Computed values

Task: estimate the PET-OMat-S (machine-learned potential) result for tetragonal CrCu2NSc (space group P4/mmm).
Answer: bulk elastic modulus 122 GPa

Q: What does PET-OMAD-S (machine-learned potential) give for rhombohedral ordered In0.5Ga0.5AlO3 (space group R-3)?
A: The bulk elastic modulus is 169 GPa.

Q: What does PET-OMAD-S (machine-learned potential) give for Zn3AsBrCl2 (space group Pm)?
A: The bulk elastic modulus is 29 GPa.

Task: estimate the PET-MAD-S 1.6 (machine-learned potential) result for trigonal Pb5SnTe6 (space group P-3m1).
Answer: bulk elastic modulus 38 GPa

Task: estimate the PBEsol result for cubic HfInIrPd (space group F-43m).
Answer: bulk elastic modulus 190 GPa

Q: What does PBEsol give for Rb3SbF6 (space group R3)?
A: The bulk elastic modulus is 21 GPa.

Q: What does MACE-MPA-0 (machine-learned potential) give for tetragonal AlV2 (space group I4/mmm)?
A: The bulk elastic modulus is 142 GPa.

Q: What does PBEsol give for orthorhombic Ga2In2N3Sb (space group Amm2)?
A: The bulk elastic modulus is 76 GPa.

Q: What does PBEsol give for monoclinic ordered Cs0.4Rb0.6H (space group C2/m)?
A: The bulk elastic modulus is 11 GPa.

In the lab, GeO4Zr (I41/a) shows a bulk modulus of 238 GPa (high-pressure angle-dispersive powder X-ray diffraction).
Q: What does PBEsol give for scheelite GeO4Zr?
A: The bulk elastic modulus is 224 GPa.

Task: estimate the PET-OMAD-S (machine-learned potential) result for AgPO3 (space group C2/m) (remark: doubtful: the cell is unstable against strain in DFT).
Answer: bulk elastic modulus 132 GPa

Q: What does EAM (force field) give for orthorhombic AlCu5 (space group Cmmm)?
A: The bulk elastic modulus is 82 GPa.

Task: estimate the MACE-MPA-0 (machine-learned potential) result for monoclinic Al5Rh2Ru3 (space group P2/m).
Answer: bulk elastic modulus 202 GPa

Q: What does PET-OMat-S (machine-learned potential) give for ZrNbBi (space group I4/mmm)?
A: The bulk elastic modulus is 98 GPa.

Task: estimate the PET-MAD-S 1.6 (machine-learned potential) result for tetragonal Al4NbRu5 (space group P4/mmm).
Answer: bulk elastic modulus 203 GPa

Q: What does PBEsol give for trigonal CCrTa (space group P3m1)?
A: The bulk elastic modulus is 258 GPa.